crystal & symmetry & system & method & remark & result & measured \\
\hline
cubic TaFeRuSi & F-43m & - & r2SCAN meta-GGA & - & shear modulus G 77 GPa; tensile modulus 210 GPa & - \\
CsTlO2 & Fdd2 & - & r2SCAN meta-GGA & - & mean atomic volume 21.6 Å3/atom & - \\
Heusler ScCo2Sn & - & - & r2SCAN meta-GGA & - & total magnetic moment per atom 0.00 Bohr magnetons per atom & saturation moment per atom 0.255 μB (at 4.2 or 5 K) \\
rhombohedral SmPd3Al9 & R32 & - & DFT (PBEsol) & 4f moments left out & total magnetic moment per atom 0.00 Bohr magnetons per atom & - \\
orthorhombic CaTaWC & Cmcm & - & r2SCAN meta-GGA & - & total magnetic moment per atom 0.00 Bohr magnetons per atom & - \\
hexagonal BaFe12O19 & P63mc & - & r2SCAN meta-GGA & - & shear modulus G 76 GPa; tensile modulus 197 GPa & BaFe12O19 (P63/mmc): Young's modulus 180 GPa (ceramic, 296 K, sintered magnet) \\
monoclinic Cs4Ag2TiWS8 & C2 & - & HSE06 hybrid DFT & - & mean atomic volume 33.1 Å3/atom & - \\
(012)-oriented orthorhombic Cs2MgGe4 surface & Pccn & - & r2SCAN meta-GGA & - & specific surface energy 0.13 J/m² & - \\
orthorhombic CoPd5Si3 & Amm2 & - & r2SCAN meta-GGA & - & highest magnetic moment on any atom 1.16 μ_B; Js 0.10 T; magnitude of the spin polarisation P at the Fermi energy 36 %; energy of the lowest non-ferromagnetic order relative to the ferromagnetic state 35 meV per magnetic atom & - \\
Be2SbO3F & R3 & - & the RPA on formation and cohesion (on r2SCAN's orbitals) & - & random-phase-approximation (RPA) formation energy -2.51 eV/atom; RPA atomization energy per atom 4.97 eV/atom & - \\
orthorhombic BaAu2GeS4 & C2221 & - & r2SCAN meta-GGA & - & ρ 6.09 g cm⁻³; energy above the convex hull of competing phases -9 meV atom⁻¹; cohesion energy 3.96 eV/atom & - \\
Hf2SnO5 & P21/c & - & r2SCAN+rVV10 & - & ρ 8.97 g cm⁻³; energy above the convex hull of competing phases 20 meV atom⁻¹; cohesion energy 7.13 eV/atom & - \\
(111)-oriented orthorhombic SmGdCrNiSi4 surface & Pmmn & - & r2SCAN meta-GGA & - & specific surface energy 1.54 J/m² & - \\
monoclinic IrVO3 & Pm & - & r2SCAN+U & the magnetic order is undecided & total magnetic moment per atom 0.26 Bohr magnetons per atom & - \\
trigonal Co2Pd3Zn4 & P-3m1 & - & r2SCAN meta-GGA & - & ρ 9.68 g cm⁻³; energy above the convex hull of competing phases 103 meV atom⁻¹; cohesion energy 3.38 eV/atom; N(EF) 0.62 per eV per atom & - \\
GaCrMoTe4 & P-1 & - & r2SCAN+rVV10 & - & mean atomic volume 28.0 Å3/atom & - \\
NbWO4 & P-1 & - & r2SCAN meta-GGA & - & total magnetic moment per atom 0.00 Bohr magnetons per atom & - \\
monoclinic SrInRuO5 & C2/c & - & r2SCAN meta-GGA & - & mean atomic volume 14.7 Å3/atom & - \\
orthorhombic Tc2ZnSi3 & Amm2 & - & r2SCAN meta-GGA & - & total magnetic moment per atom 0.00 Bohr magnetons per atom & - \\
tetragonal FeCoAl4 & P4/mmm & - & r2SCAN meta-GGA & - & total magnetic moment per atom 0.26 Bohr magnetons per atom & - \\
tetragonal TiRuOsO6 & P42nm & - & r2SCAN+U & - & highest magnetic moment on any atom 0.88 μ_B; Js 0.00 T; magnitude of the spin polarisation P at the Fermi energy 11 % & - \\
tetragonal Li4Ga3AlGe4 & P-4m2 & - & DFT (PBEsol) & - & ρ 4.38 g cm⁻³; energy above the convex hull of competing phases 4 meV atom⁻¹; N(EF) 0.02 per eV per atom & - \\
rhombohedral Ba5TeS4 & R-3m & compare: mixture & RPBE against the same mixture relaxed again & - & RPBE energy relative to the mixture of competing phases 20 meV atom⁻¹ & - \\
monoclinic LiNiO2 & C2/m & - & r2SCAN+U & - & incompressibility 157 GPa & - \\
cubic Fe11Co5 & Pm-3m & - & r2SCAN meta-GGA & - & incompressibility 200 GPa & - \\
orpiment (As2S3) & P21/c & spin-paired calculation & r2SCAN+rVV10 & - & mean atomic volume 23.6 Å3/atom & As2S3 (P21/c): volume 23.38 Å³/atom (diffraction) \\
monoclinic YNbPd2Se5 & Cm & - & r2SCAN+rVV10 & - & total magnetic moment per atom 0.00 Bohr magnetons per atom & - \\
(0001)-oriented rhombohedral Li6LaAs3 surface & R-3m & - & r2SCAN meta-GGA & - & specific surface energy 0.58 J/m² & - \\
monoclinic Li12Zn7CrSi4O24 & Pm & - & HSE06 hybrid DFT & - & calculated direct band gap 1.31 eV & - \\
rhombohedral BaLaNiRuO6 & R3 & - & r2SCAN meta-GGA & - & mean atomic volume 12.5 Å3/atom & - \\
monoclinic GaSi3 & C2/m & - & r2SCAN meta-GGA & - & mean atomic volume 20.2 Å3/atom & - \\
Th3Mo2Os5 & R-3m & - & r2SCAN meta-GGA & - & heat of formation -0.17 eV/atom & - \\